Computed values

crystal  space group  case  functional  cell volume per atom [Å^3/atom]  experimental value
AlBP2  R3m  -  MACE-MPA-0 (machine-learned potential)  16  -
zinc-blende cadmium(II) telluride  -  at 1 GPa  GGA-PBEsol  33  CdTe (F-43m) at ambient pressure: volume 34.01 Å³/atom (diffraction)
cubic molybdenum dihydride  Fm-3m, No. 225  -  r²SCAN  7  -
OsO2  P42/mnm  at 2.5 GPa  PET-OMAD-S (machine-learned potential)  10  OsO2 (P42/mnm) at ambient pressure: volume 10.75 Å³/atom (diffraction)
Ti2AlN MAX phase  -  -  PET-OMat-S (machine-learned potential)  13  -
rock-salt TiN  Fm-3m  -  GGA-PBE  10  volume 9.51 Å³/atom (diffraction)
trigonal Pt2Ga3  P-3m1, No. 164  -  AM05  16  volume 15.95 Å³/atom (diffraction)
hexagonal Ti2CS  P63/mmc, No. 194  at 2.5 GPa  PET-OMat-S (machine-learned potential)  12  Ti2CS (P63/mmc) at ambient pressure: volume 12.49 Å³/atom (diffraction)
zinc-blende indium monophosphide  -  -0.5% uniaxial strain along [111]  SCAN  25  unstrained InP (F-43m): volume 25.41 Å³/atom (diffraction)
rhombohedral LaHg  R-3m, No. 166  -  GGA-PBEsol  28  LaHg (Pm-3m): volume 28.85 Å³/atom (diffraction)
rock-salt SrS  Fm-3m  at 6 GPa  GGA-PBE  25  SrS (Fm-3m) at ambient pressure: volume 27.26 Å³/atom (diffraction)
trigonal AgCuAl2  P3m1, No. 156  -  GGA-PBEsol  15  -